According to r2SCAN+rVV10, monoclinic La$_{3}$Pt$_{4}$Al$_{7}$ (space group C2/m, #12) has an average volume per atom of 19 Å^3/atom.
At the r2SCAN+rVV10 level, 2H-MoS$_{2}$ (space group P6$_{3}$/mmc, #194) shows an average volume per atom of 18 Å^3/atom. As measured, MoS2 (P63/mmc) has a volume of 17.86 Å³/atom (diffraction).
At the r2SCAN0 level, triclinic Y$_{16}$Al$_{15}$RuO$_{48}$ (space group P$\bar{1}$, #2) shows an average volume per atom of 10 Å^3/atom.
At the r²SCAN level, MoSiB (space group Cmcm) shows an average volume per atom of 11 Å^3/atom.
According to r2SCAN+rVV10, YZr4N6 (space group Cmcm) has an average volume per atom of 13 Å^3/atom.
At the r²SCAN level, orthorhombic TbY$_{2}$Pd (space group Pnma, #62) shows an average volume per atom of 28 Å^3/atom.
At the HSEsol level, Th2S3-type Ti$_{2}$O$_{3}$ shows an average volume per atom of 9 Å^3/atom. Experiment gives Ti2O3 (R-3c) a volume of 10.53 Å³/atom (diffraction).
According to r²SCAN, tetragonal Sr$_{2}$SnO$_{4}$ (space group P4$_{2}$/ncm, #138) has an average volume per atom of 15 Å^3/atom.